First-principles data

r²SCAN gives HgCd$_4$Se$_2$Te$_3$ in R3m, No. 160 (uniaxial strain ∥ [11-20]: +1.2%) a volume of 32.8 Å³/atom. AM05 predicts that In3BAs4 in Cm has a volume of 24.1 Å³/atom. LDA predicts that LaCoPtSi2 in P4/nmm (spins ferromagnetic) has a volume of 16.4 Å³/atom. As measured, unstrained SiO2 (P212121) has a volume of 15.57 Å³/atom (diffraction). Tersoff (force field) gives SiO2 in P212121 (-0.5% biaxial strain in the (001) plane) a volume of 15.2 Å³/atom.